DFT results

formula & symmetry & system & theory & remark & highest phonon wavenumber at q = 0 (without LO–TO splitting) [1/cm] & observed \\
\hline
GeRu2O6 & P-31m & - & HSE06 & doubtful; without LO-TO splitting & 637 & - \\
IrGe & P213 & - & LDA & without LO-TO splitting & 231 & - \\
Re8Mo & I4/mmm & - & PET-OMat-S (machine-learned potential) & without LO-TO splitting & 197 & - \\
Hf4SiC2S & P-6m2 & - & GGA-PBEsol & without LO-TO splitting & 604 & - \\
B2 CuPd & Pm-3m & biaxial ε∥ = -1.5%, (111) plane & HSE06 & without LO-TO splitting & 225 & - \\
Zr2Fe2Al & Immm & +1.5% uniaxial strain along [100] & GGA-PBEsol & without LO-TO splitting & 341 & - \\
Mo2N & R-3m & at 8 GPa & vdW-DF3-opt1 & without LO-TO splitting & 651 & - \\
Al3V2 & C2/m & uniaxial strain ε = +1% along [001] & PET-OMAD-S (machine-learned potential) & without LO-TO splitting & 357 & - \\
Pd2PtAu & P4/mmm & - & HSE06 & without LO-TO splitting & 202 & - \\
AlTiCo2 & P4/mmm & - & SevenNet-0 (machine-learned potential) & without LO-TO splitting & 295 & - \\
MoP2 & C2/m & - & GGA-PBEsol & without LO-TO splitting & 478 & - \\
MgSe2 & R-3m & biaxial ε∥ = +3.6%, (0001) plane & GGA-PBEsol & without LO-TO splitting & 271 & - \\
GeBi2Te4 & R-3m & uniaxial strain ε = -1.5% along [0001] & rVV10 & without LO-TO splitting & 139 & unstrained GeBi2Te4 (R-3m): highest zone-centre phonon 152 cm⁻¹ (single crystal, 300 K, Raman scattering) \\
ZrHfFe2Mn2Si4 & C222 & applied [010]–[001] shear of +5.4% & GGA-PBEsol & without LO-TO splitting & 513 & - \\
Rb2AuBr & Cmcm & on the lattice of Rb2AuCl & HSE06 & without LO-TO splitting & 114 & - \\
γ-MgH2 & Pbcn & started as Pca21 & r²SCAN & without LO-TO splitting & 1507 & - \\
Mg2SeTe & R-3m & - & GGA-PBEsol & without LO-TO splitting & 303 & - \\
CaYPd4Zn2 & P-6m2 & - & GGA-PBEsol & without LO-TO splitting & 215 & - \\
ULi2O4 & I4/mmm & - & r²SCAN & without LO-TO splitting & 773 & - \\
PtSe & R3m & biaxial ε∥ = +3%, (0001) plane & PET-OMAD-S (machine-learned potential) & without LO-TO splitting & 209 & - \\
CO2 & C2 & biaxial ε∥ = -2%, (001) plane & r²SCAN & without LO-TO splitting & 1343 & CO2 (alpha-CO2 (cubic), Pa-3): highest zone-centre phonon 2344 cm⁻¹ (film, 65 K, infrared transmission spectroscopy) \\
MoFeCoSi & F-43m & - & PET-OMat-S (machine-learned potential) & without LO-TO splitting & 278 & - \\
BaVSbO6 & P312 & - & GGA-PBEsol & without LO-TO splitting & 678 & - \\
hcp Ru & P63/mmc & - & PET-OMAD-S (machine-learned potential) & without LO-TO splitting & 254 & - \\
PbGaHf4 & I422 & - & MACE-MPA-0 (machine-learned potential) & without LO-TO splitting & 180 & - \\
Ni2CoMgC & P4/mmm & - & GGA-PBEsol & without LO-TO splitting & 666 & - \\
BiBaKI6 & P312 & - & MACE-MPA-0 (machine-learned potential) & without LO-TO splitting & 119 & - \\
FeRbO6Cl & P312 & - & MACE-MPA-0 (machine-learned potential) & without LO-TO splitting & 609 & - \\
In3BN4 & P-43m & - & MACE-MPA-0 (machine-learned potential) & without LO-TO splitting & 654 & - \\
6R-PbI2 & - & - & rev-vdW-DF2 & without LO-TO splitting & 111 & PbI2 (layered hexagonal, P-3m1): highest zone-centre phonon 94.1 cm⁻¹ (film, 300 K, Raman) \\
MoTa & Cmmm & - & r²SCAN & without LO-TO splitting & 219 & - \\
SnZnAu2Mg & P3m1 & - & PET-MAD-S 1.6 (machine-learned potential) & without LO-TO splitting & 254 & - \\